Computed values

| Crystal | Symmetry | Case | Functional | Remark | Result | lab value |
|---|---|---|---|---|---|---|
| hexagonal TiCo6Ge6 | #191 | -4.5% (0001) biaxial strain | DFT-PBEsol | - | cell volume per atom 12 Å^3/atom | - |
| palladium (Pd) | - | - | DFT-PBE | - | cell volume per atom 15 Å^3/atom | volume = 14.71 Å³/atom (diffraction) |
| cubic carbon (C) | #227 | - | PBEsol+D3(BJ) | without LO-TO splitting | ω_max(Γ) 1320 cm-1 | highest zone-centre phonon = 1332 cm⁻¹ (diamond, single crystal, Raman) |
| AgAlO2 | Pna21 | at 8 GPa | r2SCAN+D3(BJ) | - | density 5.867 g/cm³; mean NN distance 1.872 Å; closest interatomic contact involving silver 2.287 Å | - |
| cubic RbPbBr3 | Pm-3m | at 6 GPa | WC | - | calculated minimum direct band gap 0.737 eV | - |
| Ta3C2Si | P63/mmc | -0.5% biaxial strain in the (0001) plane | r2SCAN+SOC | - | mean density of states in a window of roughly ±0.4 eV centred on EF 0.428 states/eV per atom | - |
| rhombohedral ordered Sn0.1Ge0.9 | #160 | -3.6% [1-100] uniaxial strain | AM05 | - | calculated energy band gap 0.0 eV | Sn0.1Ge0.9 (alloy, Fd-3m): smallest direct gap = 0.53 eV (film, 59 nm, 82 K, photovoltage spectroscopy) |
| orthorhombic Rh4NiGa2Sb | #55 | - | DFT-PBE | - | maximum site-projected spin moment 0.000 μ_B | - |
| rhombohedral LaBi2FeO6 | #146 | - | WC | doubtful: it includes the strain energy of another functional's geometry | ΔHf -1.7 eV atom⁻¹ | - |
| tetragonal InGaSc2N4 | #111 | lattice fixed to that of InGaAl2N4 | DFT-PBE | without LO-TO splitting | ω_max(Γ) 733 cm-1 | - |
| Fe2CoNi5 | Pmmm | -2.4% biaxial strain in the (100) plane, other dimensions held | MEAM (force field) | - | E_strained − E_unstrained 18.52 meV atom⁻¹; half-trace of the in-plane stress tensor (compression negative) -11.66 GPa | - |
| 6H-zinc monosulfide | - | initial space group P63mc, form 2 | DFT (LDA) | doubtful: it includes the strain energy of another functional's geometry | ΔHf -0.9 eV atom⁻¹ | ZnS (phase not stated): formation enthalpy = -48.5 kcal/mol, or -1.05 eV/atom (298 K) |
| ZrPt2NiSi4 | Pm | +2.4% uniaxial strain along [001] | PET-OMat-S (machine-learned potential) | - | cell volume per atom 16 Å^3/atom | - |
| rhombohedral Mg2TiGeO6 | #146 | +1% [0001] uniaxial strain | DFT (LDA) | - | calculated energy band gap 3.3 eV | - |
| VWN2 | Imm2 | -3% uniaxial strain along [100], other dimensions held | PET-MAD-S 1.6 (machine-learned potential) | - | E_strained − E_unstrained 15.49 meV atom⁻¹; applied uniaxial stress (σ > 0 for tension) -18.30 GPa | - |
| tetragonal ordered Ba0.5Sr0.5O | #123 | - | GW (G0W0@LDA) | - | calculated minimum direct band gap 4.065 eV | - |